Calculated properties

TiMoCoAl5 (space group P4/mmm), +1% uniaxial strain along [100] by GGA-PBE -> calculated bandgap energy 0.00 eV
GaAl3N4 (space group P3m1) by HSEsol -> calculated bandgap energy 4.47 eV; vs expt.: Al0.75Ga0.25N (alloy, wurtzite, P63mc): band gap = 5.25 eV (film, 300 K, deep-UV photoluminescence)
rutile GeO2 (space group P4_2/mnm), +0.8% uniaxial strain along [100] by HSE06@PBE -> calculated bandgap energy 3.40 eV; vs expt.: unstrained GeO2 (rutile, P42/mnm): band gap = 4.68 eV (10 K, optical absorption)
Ba2ScNbS6 (space group Fm-3m) by GGA-PBEsol -> calculated bandgap energy 0.00 eV
LiNbO3-type MgTiO3 by GGA-PBE -> calculated bandgap energy 3.48 eV; vs expt.: MgTiO3 (geikielite, R-3): band gap = 3.7 eV
HfZrO4 (space group R-3m), at 6 GPa by SCAN -> calculated bandgap energy 4.03 eV
Al4TeSeS2 (space group P3m1), P3m1 order with 25% unlike pairs by PBE+D3(BJ) -> calculated bandgap energy 0.37 eV
Mg2CdZnO4 (space group Pm), +3.38% shear strain between [001] and [010] by HSE06@PBE -> calculated bandgap energy 2.72 eV